PET-OMAD-S (machine-learned potential) run on NaTlCdS2 in C2/m, No. 12 (remark: without LO-TO splitting) finished: highest phonon wavenumber at q = 0 (without LO–TO splitting) = 248 1/cm
r²SCAN+D3(BJ) run on YHfInGa in F-43m finished: DOS near EF (about ±0.2 eV) = 0.901 states/eV per atom, average Fermi velocity = 3.976 10⁵ m/s
HSE06 run on GeIBr in C2/m, No. 12 finished: calculated bandgap energy = 2.7 eV
PBEsol+DMFT run on Sc3CoAl3Sn2 in P-62m, No. 189 finished: maximum dynamically screened moment of a d shell in the paramagnetic state = 0.086 μ_B, largest instantaneous d-electron local moment = 1.385 μ_B, m*/m_band = 1.065
rSCAN run on In4NAs2Sb in I-4, No. 82 finished: calculated bandgap energy = 0.0 eV
HSE06 run on TiMo3 in Cmcm, No. 63 finished: calculated bandgap energy = 0.0 eV
r2SCAN run on NdOF in P4/nmm, No. 129 finished: net spin moment = 1.0 μB/atom
HSE06 run on Sc3CoIn2 in P4/mmm, -2.4% biaxial strain in the (110) plane finished: spin polarization P close to the Fermi level = 4.79 %, largest on-site spin moment = 1.789 μ_B, average in-plane stress (tensile positive) = -4.314 GPa
PBEsol run on Ti5VAu2 in P-4m2, No. 115 finished: DOS near EF (about ±0.2 eV) = 0.828 states/eV per atom, arithmetic mean of the Voigt and Reuss shear moduli = 86.82 GPa, Hill Young's modulus EH = 221.0 GPa, C11 = 298.7 GPa, C12 = 88.68 GPa, C13 = 93.03 GPa
Hartree-Fock run on scheelite-type BaWO4 in I41/a, started as C2/c finished: calculated direct band gap = 14.57 eV
G0W0+BSE run on IO2F in Cc, No. 9, (010) biaxial strain, ε = +3% finished: Eb (lowest direct exciton) = 0.891 eV, lowest bright exciton energy = 3.326 eV, 589 nm refractive index with excitonic contributions included = 2.201
HSE06 run on CuAuO2 in R-3m, No. 166 (remark: without LO-TO splitting) finished: highest phonon wavenumber at q = 0 (without LO–TO splitting) = 616 1/cm
PET-MAD-S 1.6 (machine-learned potential) run on HfTiZn2 in P4mm, No. 99 (remark: without LO-TO splitting) finished: highest phonon wavenumber at q = 0 (without LO–TO splitting) = 221 1/cm
SOGGA run on Zn2SiO4 in P-3m1, No. 164 finished: B0 = 141 GPa
PBEsol run on Sn4SiGe3 in Cm, No. 8, [001] axis strained uniaxially by +0.5% finished: cell volume per atom = 28 A^3/atom
HSE06 run on SrAg2SiSe4 in I-42m, No. 121, at the lattice parameters of BaAg2SiSe4 finished: calculated bandgap energy = 1.1 eV
LDA run on Ga3BP4 in P-4m2 finished: B0 = 106 GPa
PBEsol run on Y2SeSTe in Imm2, No. 44 finished: maximum zone-centre vibrational frequency of the computational cell = 261.8 1/cm, ΔH_mix relative to Y2Se2Te (Immm) and Y2S2Te (Immm) = 11.05 meV atom⁻¹
PET-MAD-S 1.6 (machine-learned potential) run on Zr3Ru in Immm, No. 71 finished: arithmetic mean of the Voigt and Reuss shear moduli = 52.99 GPa, Hill Young's modulus EH = 135.9 GPa, VRH Poisson's ratio = 0.282, longitudinal wave speed cL in a polycrystal = 4.756 km s⁻¹, shear sound speed (polycrystalline) = 2.621 km s⁻¹, θD^el = 319.5 K
RS-DDH run on RbAgCl2 in P4/nmm, No. 129 finished: calculated bandgap energy = 4.9 eV
r²SCAN+D3(BJ) run on COS in R3m (remark: without LO-TO splitting) finished: highest phonon wavenumber at q = 0 (without LO–TO splitting) = 2061 1/cm; vs experiment: COS (R3m): highest zone-centre phonon 2004 cm⁻¹ (film, 65 K, infrared transmission at normal incidence)
PBEsol run on CdZn5Se6 in P3m1, No. 156 finished: ΔEf = -0.6 eV per atom
PBEsol run on CuAl2AsSe2 in I-4m2, No. 119 finished: ΔEf = -0.5 eV per atom
PBEsol run on Li2MgGeTe4 in I-4, No. 82 finished: εs = 9
r2SCAN run on YZrGe in P4/nmm, No. 129 finished: bulk resistivity × MFP, c direction = 43.80 10⁻¹⁶ Ω m²
PBEsol run on In2MnSnS4 in I-42m, No. 121 finished: cell volume per atom = 23 A^3/atom
HSE06+BSE run on Ga4AlBN6 in R3, at 6 GPa finished: 589 nm refractive index with excitonic contributions included = 2.369
SevenNet-l3i5 (machine-learned potential) run on CsBiF4 in P4/mmm, No. 123 finished: cell volume per atom = 19 A^3/atom
r2SCAN run on WMo5 in C2/m, No. 12 (remark: doubtful: the average over energy may be far from the value at the Fermi level itself, and can even change the other way) finished: DOS near EF (about ±0.2 eV) = 0.535 states/eV per atom
optB86b-vdW run on Sr6AgN in C2/m (remark: doubtful: it includes the strain energy of another functional's geometry) finished: ΔEf = -0.3 eV per atom
PET-OMat-S (machine-learned potential) run on Nb5Pb in P2/m, No. 10 finished: maximum zone-centre vibrational frequency of the computational cell = 226.3 1/cm
r2SCAN run on In2Al2As3Bi in Amm2, No. 38 (remark: without LO-TO splitting) finished: highest phonon wavenumber at q = 0 (without LO–TO splitting) = 339 1/cm